{"formula": "Mg2RuH4", "sg": "Cmcm", "xc": "r2SCAN+rVV10", "energy of formation [eV/atom]": -0.39}
{"formula": "NaOH", "sg": "P213", "xc": "r2SCAN+rVV10", "volume [Å³/atom]": 9.8, "experiment": "NaOH (P21/m): volume = 10.98 Å³/atom (diffraction)"}
{"formula": "brownmillerite Ca2Al2O5", "xc": "r²SCAN", "volume [Å³/atom]": 11.3}
{"formula": "TiPt", "sg": "Pnma", "xc": "r²SCAN", "calculated band gap [eV]": 0.00}
{"formula": "Be2SeI2", "sg": "I-4m2", "xc": "r²SCAN", "net moment [μB/atom]": 0.00}
{"formula": "Na2Li2Sn3S8", "sg": "P-4", "xc": "r²SCAN", "net moment [μB/atom]": 0.00}
{"formula": "MgRuF6", "sg": "R-3", "xc": "r²SCAN", "net moment [μB/atom]": 0.25}
{"formula": "Cr2MoO6", "sg": "P42/mnm", "xc": "HSE06", "calculated band gap [eV]": 2.22}
{"formula": "MoO3", "sg": "Cmcm", "xc": "r2SCAN+rVV10", "calculated band gap [eV]": 3.05, "experiment": "MoO3 (orthorhombic, Pnma): band gap = 3.03 eV (powder, UV-vis diffuse reflectance)"}
{"formula": "CsC", "sg": "Pnma", "xc": "HSE06", "calculated least direct gap [eV]": 4.29}
{"formula": "(C3H7ON)(CH4ON2)3", "sg": "P-1", "xc": "r2SCAN+rVV10", "volume [Å³/atom]": 8.8, "experiment": "volume = 9.58 Å³/atom (150 K, diffraction)"}
{"formula": "RbCuCrF6", "sg": "Pnma", "xc": "r2SCAN+rVV10", "bulk modulus [GPa]": 55}
{"formula": "NaAuTe2", "sg": "P4/mbm", "xc": "HSEsol", "calculated least direct gap [eV]": 1.13, "density [g/cm³]": 6.68, "energy above competing phases [meV/atom]": 43}
{"formula": "HfPt2Cu", "sg": "P4/mmm", "xc": "a learned potential, which relaxed it where DFT didn't", "volume, as a learned potential alone relaxes it [Å³ per atom]": 15.33, "formation energy, as a learned potential alone relaxes it [eV per atom]": -0.753, "energy above rivals, as a learned potential alone relaxes it [meV per atom]": 144}
{"formula": "Li3Cr2MoO6", "sg": "C2/m", "xc": "r2SCAN+rVV10", "remark": "the magnetic order is undecided", "largest atomic moment [μB]": 2.31, "magnetisation [T]": 0.00, "lead of parallel spins over the best other order [meV per magnetic atom]": -244}
{"formula": "HfNi2Si4", "sg": "Cmcm", "xc": "r²SCAN", "calculated band gap [eV]": 0.00}